First-principles data

r2SCAN gives TaLu₃O₇ (C222₁, No. 20) a crystallographic density D_x of 9.68 g cm⁻³ and an E_coh of 7.37 eV/atom.

r2SCAN gives MnFeCoP (F-43m) a magnetization M of 1.2 μ_B/atom.

r2SCAN gives NiBaO₂ (Fdd2, No. 43) an atomic volume of 15 A^3/atom. Experimentally, NiBaO2 (Cmcm) has a volume of 15.58 Å³/atom (diffraction).

r2SCAN gives CoMn₃ (Immm, No. 71) an atomic volume of 13 A^3/atom.

r2SCAN+U predicts that CrTlCl₃ (C2/c, No. 15) has a calculated band gap of 1.7 eV.

r2SCAN+U predicts that Cr₃Y₂O₁₂ (R3, No. 146) has an atomic volume of 16 A^3/atom.

r2SCAN+U gives Cr₆CsO₁₂ (I4/m, No. 87) a magnetization M of 0.7 μ_B/atom.

HSE06 predicts that scheelite-type WBaO₄ has a magnetization M of 0.0 μ_B/atom.

r2SCANh gives TaFeMn₂O₆ (P1, No. 1) a r2SCANh band gap of 1.49 eV and an offset of the lowest direct bandgap above the fundamental bandgap with the r2SCANh hybrid functional of 0.02 eV.

r2SCAN predicts that RhNiLiCl₆ (R3, No. 146) has an atomic volume of 21 A^3/atom.

r2SCAN predicts that alpha-RuP₄ (treated as non-magnetic) has a B_0 of 157 GPa.

r2SCAN predicts that PtLaO₃ (P2₁/c, No. 14) has a B_0 of 153 GPa.

r2SCAN gives Ba2GdUO6 (Fm-3m) (remark: the magnetic order is undecided) a magnetization M of 0.8 μ_B/atom.

r2SCAN+rVV10 gives Li5CrI8 (Cmmm) an atomic volume of 29 A^3/atom.

optB86b-vdW predicts that TlOCl (R3̄m, No. 166) has a magnetization M of 0.0 μ_B/atom.

r2SCAN gives Mn4VS8 (F-43m) an atomic volume of 19 A^3/atom.

r2SCAN gives Mn3Ni8Cu2Ga3 (P4/mmm) a min(E_non-FM) − E_FM of 49 meV per magnetic atom.

r2SCAN predicts that AlGaNa₂Te₄ (I4̄2m, No. 121) has an atomic volume of 29 A^3/atom.

HSE06 predicts that CuFeBr4 (P-42c) has a calculated band gap of 2.4 eV.

r2SCAN+U gives CrCuCs₂Cl₆ (Fm3̄m, No. 225) a ΔE_f of -1.6 eV/atom.

r2SCAN+D3, harmonic gives Mg(OH)2 (Pmn21) a lowest Γ-point optical phonon frequency (r2SCAN, negative if imaginary) of 162 1/cm, a maximum Γ-point phonon frequency ω_max (r²SCAN, no non-analytic term correction) of 3734 1/cm, a lowest r2SCAN phonon frequency at zone-boundary points q = G/2 (negative if imaginary) of 114 1/cm, a r2SCAN imaginary soft-mode frequency (most negative value, 0 if none) of 0 1/cm, a highest lattice vibrational frequency from the r2SCAN meta-GGA of 3739 1/cm and an average phonon frequency (r2SCAN) of 908 1/cm. Experimentally, Mg(OH)2 (brucite, P-3m1) has a highest zone-centre phonon of 3698 cm⁻¹ (A2u O-H stretching mode, IR-active).

r2SCAN predicts that SrAuIn (Pnma) has a crystallographic density D_x of 8.41 g cm⁻³, an energy above the lowest-energy combination of other phases of -39 meV per atom, an E_coh of 3.28 eV/atom and a total density of states (TDOS) at E_F of 0.40 per eV per atom.

r2SCAN+U gives Pd₃MnO₄ (Pm3̄n, No. 223) a crystallographic density D_x of 7.80 g cm⁻³ and an energy above the lowest-energy combination of other phases of 101 meV per atom.

HSE06 gives ThBaO₃ (R3̄c, No. 167) a calculated band gap of 5.2 eV.

r2SCAN+rVV10 gives TiCu₂Br₆ (C2/m, No. 12) a crystallographic density D_x of 4.61 g cm⁻³, an energy above the lowest-energy combination of other phases of 21 meV per atom and an E_coh of 3.32 eV/atom.

r2SCAN gives Pb₄Mn (P3̄m1, No. 164) an atomic volume of 28 A^3/atom.

HSE06 gives AgLi₂NaO₂ (Ibam, No. 72) a calculated E_g^dir of 3.10 eV.

r2SCAN predicts that BeCo₃HfB (P6/mmm, No. 191) has a crystallographic density D_x of 9.86 g cm⁻³, an energy above the lowest-energy combination of other phases of 18 meV per atom, an E_coh of 5.47 eV/atom and a total density of states (TDOS) at E_F of 0.40 per eV per atom.

PBEsol predicts that Au₃La₃Sb₄ (I4̄3d, No. 220) (compare: mixture) has a PBEsol band gap of 0.58 eV. Measurements on Au3La3Sb4 (I-43d) find a band gap of 0.15 eV (polycrystal, optical reflectivity).

r2SCAN+U gives RuCrO₄ (P2₁/m, No. 11) a ΔE_f of -1.6 eV/atom.

PBE predicts that RuMgPu₂ (I4/mmm, No. 139) has an atomic volume of 22 A^3/atom.

r2SCAN predicts that In₂Pd₆B (P3̄m1, No. 164) has an atomic volume of 15 A^3/atom.